{"compound": "Ca4RhZn3", "space_group": "Pmm2", "method": "DFT (r2SCAN)", "permittivity at 633 nm (ε1)": -8.7, "permittivity at 633 nm (ε2)": 11}
{"compound": "Ba2GdO4", "space_group": "I4/mmm", "method": "DFT (r2SCAN)", "quadrupole coupling size (Gd) [MHz]": 223, "highest NQR line (Gd) [MHz]": 112}
{"compound": "Cl3H6O6Rb3Te", "space_group": "R-3c", "method": "DFT (r2SCAN)", "hole mass (in the ab plane) [m_e]": 23, "hole mass (along c) [m_e]": 17}
{"compound": "LiRbSe5U2", "space_group": "I4/mcm", "method": "r2SCAN+rVV10", "mean Bader charge (Rb) [e]": 0.81, "mean Bader charge (Li) [e]": 0.88, "mean Bader charge (U) [e]": 1.95, "mean Bader charge (Se) [e]": -1.12}
{"compound": "Pt7Ag5", "space_group": "Pmm2", "method": "DFT (r2SCAN)", "elastic constant (C44) [GPa]": 72.8, "elastic constant (C55) [GPa]": 66.8, "elastic constant (C66) [GPa]": 36.5}
{"compound": "Ca2Au7Al3", "space_group": "P2/m", "method": "DFT (r2SCAN)", "volume [Å³/atom]": 19.6}
{"compound": "Mg2TiO4 (magnesium orthotitanate)", "space_group": "C2", "method": "DFT (r2SCAN)", "electron mass (at 6° from [10−1]) [m_e]": 4.9, "electron mass (at 26° from the normal to the ab plane) [m_e]": 13, "electron mass (along b) [m_e]": 15}
{"compound": "CsF6GeRb", "space_group": "P312", "method": "DFT (r2SCAN)", "electron mass (in the ab plane) [m_e]": 0.60, "electron mass (along c) [m_e]": 0.58}
{"compound": "CaNpO6Zr", "space_group": "P-31c", "method": "DFT (r2SCAN)", "distance to the next valence band of its spin [eV]": 0.00, "distance to the valence top of the other spin [eV]": 0.79}
{"compound": "BaF8LiNp", "space_group": "I-4", "method": "r2SCAN shifted to the HSE06 gap", "onset of direct absorption at 1 per μm [eV]": 3.41, "calculated onset above band gap [eV]": 0.34, "onset of direct absorption at 10 per μm [eV]": 5.33, "direct absorption at 589 nm [per μm]": 0.00, "efficiency of an ideal solar cell 0.5 μm thick by direct absorption [%]": 0.5}
{"compound": "BrGeO4Pa", "space_group": "C2/m", "method": "r2SCAN with spin–orbit coupling", "r2SCAN gap with the coupling [eV]": 1.85}
{"compound": "C3H10Cl2N2O4", "space_group": "P-1", "method": "r2SCAN+rVV10 shifted to the HSE06 gap", "onset of direct absorption at 1 per μm [eV]": 7.81, "calculated onset above band gap [eV]": 0.26, "onset of direct absorption at 10 per μm [eV]": 9.00, "direct absorption at 589 nm [per μm]": 0.00, "efficiency of an ideal solar cell 0.5 μm thick by direct absorption [%]": 0.0}
{"compound": "cubic strontium nickel tungstate", "space_group": "Fm-3m", "method": "hybrid DFT (HSE06)", "sizes of the largest moments within atomic spheres (Ni) [μB]": 1.73, "expt.": "Sr2NiWO6 (I4/m): ordered moment 1.9 μB (for Ni, give or take 0.2, at 1.5 K, by neutron diffraction, on a powder)"}
{"compound": "La5O12Re2", "space_group": "C2/m", "method": "DFT (r2SCAN)", "energy of formation [eV/atom]": -3.09}
{"compound": "triclinic MoO3·H2O", "method": "r2SCAN+rVV10", "volume [Å³/atom]": 10.8}
{"compound": "Cr2GeO6Zn", "space_group": "R3", "method": "r2SCAN+U", "magnetisation [T]": 0.71}